| formula | symmetry | case | functional | remark | calculated band gap [eV] | measured |
|---|---|---|---|---|---|---|
| Cs2SnGeBr3Cl3 | No. 47 | under biaxial strain of +1.5% in the (001) plane | PBEsol | doubtful: the gap is so narrow that the bands may be crossed or inverted | 0.1 | - |
| Pb3Ge5S3Se5 | - | free-standing 2D crystal | r²SCAN+rVV10 | - | 1.0 | - |
| MnAl | Pm-3m | - | revTPSS | - | 0.0 | - |
| CdHgZn3Te5 | No. 8 | - | GLLB-SC | - | 1.2 | - |
| Tl3SbS3 | R3m | +2.25% uniaxial strain along [11-20], other dimensions held | PBEsol | - | 1.2 | unstrained Tl3SbS3 (R3m): band gap 1.8 eV |
| ordered Mg0.5Zn0.5O | No. 8 | (010) biaxial strain, ε∥ = +2%, ε⊥ = 0 | LDA | - | 1.6 | Mg0.5Zn0.5O (alloy): band gap 4.5 eV (film) |
| normal spinel dimagnesium titanate | - | 2.5 GPa | LDA | - | 4.5 | - |
| YScInN3 | No. 107 | (100) biaxial strain, ε∥ = +2%, ε⊥ = 0 | r²SCAN | - | 1.0 | - |
| HfWN | No. 8 | - | rev-vdW-DF2 | - | 0.0 | - |
| ordered Ga0.5Al0.5N | No. 166 | - | GW (G₀W₀@PBE) | - | 3.7 | - |
| chalcopyrite BeSnAs2 | - | uniaxially strained by -0.5% along [110] | PBE0@PBE | - | 1.8 | - |
| aluminum orthotantalate | No. 12 | - | HSE06@PBE | - | 6.0 | - |
| NaAg2Br2I | No. 156 | - | HSE06@PBE | - | 2.5 | - |
| Zn4S3O | No. 8 | under biaxial strain of +2.4% in the (010) plane | SCAN | - | 0.9 | - |
| ordered AlP0.5Sb0.5 | No. 160 | - | HSE06@PBE | - | 1.0 | - |
| ordered PbS0.5Se0.5 | No. 166 | - | B3LYP | - | 1.5 | PbS0.5Se0.5 (alloy, Fm-3m): band gap 0.33 eV (300 K) |
| palladium thiophosphate | No. 164 | - | r²SCAN | - | 1.6 | optical gap 2.2 eV (approximate value) |
| RhNiCuAl | No. 99 | - | LAK | - | 0.0 | - |
| GaAl2PAs2 | No. 156 | uniaxially strained by +0.5% along [0001] | GW (G₀W₀@LDA) | - | 1.5 | - |
| HfTa2NbC4 | No. 10 | +4.5% [010]/[001] shear strain | r²SCAN | - | 0.0 | - |
| thortveitite-type In2Ge2O7 | C2/m | - | PBE | - | 2.1 | band gap 4.43 eV |
| LiCa2LaTi4O12 | No. 139 | same cell size and shape as LiSr2LaTi4O12 | PBEsol | - | 2.0 | - |
| HfSn2S3Se3 | - | free-standing 2D crystal | PBEsol | - | 0.4 | - |
| H2SnMoO6 | R-3 | - | SCAN | - | 1.9 | - |
| ordered Ga0.5Al0.5Sb | No. 156 | uniaxially strained by +1.5% along [11-20] | revTPSS | - | 0.3 | - |
| yttrium monoaluminate | No. 167 | under biaxial strain of -1.5% in the (0001) plane | PBE | - | 5.1 | - |
| In4TeSe2S | No. 156 | - | r²SCAN+D3(BJ) | - | 0.6 | - |
| Ga2NP | P3m1 | +1.5% biaxial strain in the (0001) plane | PBE | - | 0.0 | - |
| CsRbClI | R3m | on the lattice of CsKClI | SCAN | - | 4.4 | - |
| SiPI | No. 156 | - | rev-vdW-DF2 | - | 0.0 | - |
| wurtzite AlSb | P63mc | +2.4% biaxial strain in the (0001) plane | PBEsol+SOC | - | 0.3 | unstrained AlSb (sphalerite, F-43m): band gap 1.6 eV (298 K) |
| wurtzite zinc telluride | No. 186 | - | HSE06 | - | 1.8 | ZnTe (P63mc): band gap 2.3 eV (nanostructure, micro-photoluminescence of single nanowires at room temperature) |